[evGW@r2SCAN] SbTeS₂ in P1, in the unit cell of AsTeS₂: calculated smallest direct gap = 1.224 eV
[DFT (LDA)] OsO₄ in I4̄2m, pressurized to 4 GPa: calculated smallest direct gap = 2.973 eV
[DFT (r2SCAN)] 27R-SiC, +2% strain along the [0001] axis, no transverse cell relaxation: calculated smallest direct gap = 3.589 eV [lab value: unstrained SiC (3C, F-43m): smallest direct gap = 5.8 eV (X5v-X1c critical point transition, assigned with band calculation, reflectivity)]
[DFT-PBEsol] LaCaAsS in R3m: calculated smallest direct gap = 0.855 eV
[DFT (r2SCAN)] CaK₂H₃F in Immm, (001)-plane biaxial strain: +1%: calculated smallest direct gap = 3.838 eV
[RS-DDH] BiOI in C2/m: calculated smallest direct gap = 2.311 eV [lab value: BiOI (P4/nmm): smallest direct gap = 1.94 eV (298 K, optical absorption)]
[hybrid DFT (HSE06)] SnSi₇ in Amm2: calculated smallest direct gap = 0.899 eV
[OFR2] Zn₃MgS₄ in P4̄3m, (001)-plane biaxial strain: -3%: calculated smallest direct gap = 2.537 eV [lab value: Zn0.75Mg0.25S (alloy, P63mc): band gap = 3.95 eV (film, 300 K, optical transmission)]
[evGW0@r2SCAN] KCdAs in P4/nmm: calculated smallest direct gap = 0.906 eV
[hybrid DFT (HSE06)] Al₂GaN₃ in Imm2, uniaxial strain ∥ [001]: +0.75%: calculated smallest direct gap = 4.570 eV [lab value: Al2GaN3 (alloy, P63mc): band gap = 4.87 eV (film, optical transmittance and reflectance)]
[RS-DDH] LuK₃Br₆ in C2/m: calculated smallest direct gap = 7.159 eV
[DFT (r2SCAN)] orthorhombic Bi₂SiO₅ in Cmc2₁, -3% strain along the [100] axis, no transverse cell relaxation: calculated smallest direct gap = 3.182 eV